In the lab, Cu3Ba2O4Cl2 (I4/mmm) shows an ordered moment of 0.61 μB (for Cu, 5 K, neutron powder diffraction). GGA-PBE predicts that Cu3Ba2O4Cl2 [I4/mmm, No. 139] has a spin contribution to the Cu magnetic moment of 0.43 Bohr magnetons.